Calculated properties

Compound & Symmetry & Case & Functional & Remark & Cell volume per atom [Å^3/atom] & lab value \\
\hline
C$_{26}$H$_{10}$N$_4$ & P$\bar{1}$, No. 2 & P = 2 GPa & r²SCAN+rVV10 & - & 9.5 & C26H10N4 (P-1) at ambient pressure: volume 12.45 Å³/atom (100 K, diffraction) \\
Nb4W3Mo2 & P-3m1 & - & MACE-MPA-0 (machine-learned potential) & - & 16.9 & - \\
Ti-In compound Ti$_5$In$_2$ & C2/m, No. 12 & under uniaxial strain of -3% in the [001] direction & DFT (PBEsol) & - & 17.4 & - \\
niobium molybdenum oxide Nb$_2$MoO$_8$ & Cmm2, No. 35 & - & DFT (PBEsol) & - & 13.9 & - \\
CaZn$_3$Se$_3$Te & R3m, No. 160 & - & PET-OMAD-S (machine-learned potential) & - & 26.5 & - \\
akimotoite (magnesium metasilicate) & R$\bar{3}$, No. 148 & under uniaxial strain of -4.5% in the [1$\bar{1}$00] direction & hybrid DFT (HSE06) & - & 8.5 & unstrained MgSiO3 (R-3): volume 8.75 Å³/atom (diffraction) \\
beta-iron disilicide & - & (010) in-plane biaxial strain of -2% & hybrid DFT (HSE06) & - & 11.7 & unstrained FeSi2 (Cmce): volume 12.54 Å³/atom (diffraction) \\
As$_2$SSe$_2$ & R$\bar{3}$m, No. 166 & under uniaxial strain of +2.4% in the [11$\bar{2}$0] direction & r²SCAN+D3(BJ) & - & 22.2 & - \\
tetragonal scheelite bismuth vanadate & - & (001) in-plane biaxial strain of +0.8% & SevenNet-l3i5 (machine-learned potential) & - & 13.2 & unstrained BiVO4 (Pbcn): volume 13.44 Å³/atom (diffraction) \\
SrBi$_4$O$_6$Br$_2$ & I4/mmm, No. 139 & - & BEEF-vdW & - & 21.4 & - \\
zinc oxide (ZnO) & Pm$\bar{3}$m, No. 221 & - & rSCAN & - & 9.2 & ZnO (P63mc): volume 11.90 Å³/atom (298 K, diffraction) \\
delafossite ScCuO2 & R-3m & +1.5% biaxial strain in the (0001) plane & r²SCAN-L & - & 13.1 & unstrained ScCuO2 (R-3m): volume 12.75 Å³/atom (diffraction) \\
Ni2Pt & P-3m1 & - & PET-OMat-S (machine-learned potential) & - & 12.7 & - \\
Cu6PNbS8 & P-4m2 & - & SevenNet-l3i5 (machine-learned potential) & - & 21.9 & - \\
Cs2La2TeSe3 & P3m1 & +1% biaxial strain in the (11-20) plane & DFT (PBEsol) & - & 36.8 & - \\
hafnium tin platinum selenide HfSnPtSe$_6$ & R3, No. 146 & - & r²SCAN+D3(BJ) & - & 24.8 & - \\
manganese nickel arsenide MnNi$_2$As & P4/mmm, No. 123 & (001) in-plane biaxial strain of -0.8% & PET-OMat-S (machine-learned potential) & - & 12.0 & - \\
C$_5$H$_8$Te$_3$ & C2/c, No. 15 & - & PET-OMAD-S+D3(BJ) (machine-learned potential) & - & 13.2 & - \\
calcium titanium chloride CaTiCl$_6$ & R$\bar{3}$m, No. 166 & - & DFT (PBEsol) & - & 36.1 & - \\
thortveitite-type magnesium pyroarsenate & C2/m, No. 12 & - & DFT (PBEsol) & - & 11.9 & volume 11.77 Å³/atom (diffraction) \\
lanthanum zirconate (La$_2$Zr$_2$O$_7$) & C2/m, No. 12 & (001) in-plane biaxial strain of +3% & DFT (r2SCAN) & - & 18.6 & unstrained La2Zr2O7 (Fd-3m): volume 14.35 Å³/atom (diffraction) \\
ordered InP$_{0.25}$As$_{0.25}$Sb$_{0.5}$ & C2, No. 5 & - & DFT (PBEsol) & - & 30.5 & - \\
SrF2 & P4/nmm & - & hybrid DFT (HSE06) & - & 15.3 & SrF2 (Fm-3m): volume 16.26 Å³/atom (diffraction) \\
C$_{15}$H$_{10}$O$_2$ & P$\bar{1}$, No. 2 & P = 2 GPa & r²SCAN+D3(BJ) & - & 8.3 & C15H10O2 (P-1) at ambient pressure: volume 9.78 Å³/atom (296 K, diffraction) \\
Ti-Rh-In compound TiRh$_4$In$_3$ & I4/mmm, No. 139 & - & DFT (PBEsol) & - & 15.8 & - \\
Zr3N & P6322 & - & SevenNet-0 (machine-learned potential) & - & 18.3 & - \\
lithium vanadium telluride LiVTe$_2$ & P6$_3$/mmc, No. 194 & - & DFT (PBEsol) & - & 20.9 & - \\
Ti2MnNi2CoAl2 & P-4m2 & - & HISS & - & 12.1 & - \\
C$_2$N$_2$Te$_2$ & P2$_1$2$_1$2$_1$, No. 19 & - & rev-vdW-DF2 & - & 23.2 & - \\
Mn-Ni compound MnNi$_7$ & Fm$\bar{3}$m, No. 225 & P = 4 GPa & HSEsol & - & 10.6 & - \\
barium iron rhodium oxide BaFeRhO$_6$ & P312, No. 149 & - & r²SCAN-L & doubtful & 14.1 & - \\
lead tin sulfide Pb$_2$SnS$_3$ & Pmmn, No. 59 & (001) in-plane biaxial strain of -0.5% & rMS-RPBEl & - & 26.9 & - \\